Benchmark for EuB3O6 (C2/c)

Volume. Calculations give 10.03 Å³/atom with r2SCAN. Measurements give 9.87 Å³/atom (293 K, diffraction).